Calculated properties

(10-12)-oriented Y2Tc3Rh surface (#194) by PBEsol → work function 3.47 eV
Rb2PdGe2Cl12 (#12) by r2SCAN+rVV10 → volume 29.3 Å³/atom
FeZn7 (#225) by r2SCAN → net moment 0.31 μB/atom
(010)-oriented Cs3AsTe3 surface (#15) by r2SCAN+rVV10 → surface energy 0.24 J/m2
Nb5Cu2Si (#140) by r2SCAN → net moment 0.00 μB/atom
ordered Ba0.5Ca0.5Ir2 (#216) by r2SCAN → energy of formation -0.26 eV/atom
CsMg5ZnAl5Te14 (#1) by HSE06 → computed least direct gap 2.96 eV
(111)-oriented Mg5In2Ga surface (#140) by r2SCAN (remark: perhaps lowered by a distortion) → surface energy 0.63 J/m2
(11-20)-oriented W3MoRe2C6 surface (#174) by r2SCAN → surface energy 3.58 J/m2
In2TiS5 (#2) by r2SCAN+rVV10 → net moment 0.00 μB/atom
Fe3Ga2Al6 (P-1) by r2SCAN → computed band gap 0.00 eV
Ti5Pt3 (P63/mcm), (11-20) surface by r2SCAN → surface energy 2.16 J/m2
Sc3O4 (#65) by r2SCAN, from the optical spectrum → plasma energy of the free electrons 3.91 eV
(0001)-oriented SrNi2Ge surface (#194), spin-restricted by r2SCAN → surface energy 1.04 J/m2
spinel Sn3N4 (Fd-3m) by r2SCAN → net moment 0.00 μB/atom
RhH3 (#71) by r2SCAN+rVV10 → density 6.61 g/cm³, cohesive energy 3.20 eV/atom, states at Fermi level 0.166 per eV per atom
KBa3Bi2In2O12 (R-3m) by r2SCAN, from the Fermi surface → mean plasma frequency 1.20 eV
La2MgO4 (Pbam), (201) surface by r2SCAN → ionization energy 3.89 eV
Li6GeSbSe2 (I4/mmm) by r2SCAN, for the best-conducting or the mean polarisation (remark: above a zero of ε1 at 2.98 eV that is too damped to count) → energy of the lowest plasmon for the best-conducting or the mean polarisation 14.42 eV
Al2TaO4N (#62) by r2SCAN → density 6.05 g/cm³, energy above competing phases 91 meV/atom, cohesive energy 6.71 eV/atom
shandite-type Pd3Pb2S2 by r2SCAN → mean ε2 of the transitions between bands from 800 to 2500 nm 29.9, mean absorption of a small sphere in water from 700 to 1350 nm 5.3 μm² per μm³, mean absorption of a small sphere in water from 400 to 700 nm 15.3 μm² per μm³
CmMnCo2Sn2 (P-3m1) by r2SCAN → shear modulus 43 GPa, Young's modulus 112 GPa
MgGa2GeN4 (Cmc21) by r2SCAN+rVV10 → density 5.29 g/cm³, cohesive energy 4.60 eV/atom
Pt6AsS11 (P2/m) by HSE06 → computed band gap 0.10 eV
(0001)-oriented 1T-hafnium diselenide surface by r2SCAN+rVV10 → surface energy 0.16 J/m2
ErScNb2Ru4 (P4/mmm), (113) surface by r2SCAN → work function 3.81 eV
KGaSb4 (#62) by r2SCAN+rVV10 → density 5.08 g/cm³, cohesive energy 2.83 eV/atom
SeO2 (P63/m) by r2SCAN+rVV10 → volume 16.2 Å³/atom; vs lab value: SeO2 (P42/mbc): volume 14.58 Å³/atom (139 K, diffraction)
(001)-oriented AgMgBeAlTe4 surface (#82) by r2SCAN → surface energy 0.44 J/m2
Li2AlC (#160) by r2SCAN → energy of formation 0.05 eV/atom
Mg5Al6O14 (P-1) by r2SCAN → computed least direct gap 5.71 eV
K2MgGa3F12 (#224) by r2SCAN → root-mean-square Fermi velocity 5.96 10⁵ m/s, plasma frequency along a 2.43 eV, plasma frequency along b 2.43 eV, plasma frequency along c 2.43 eV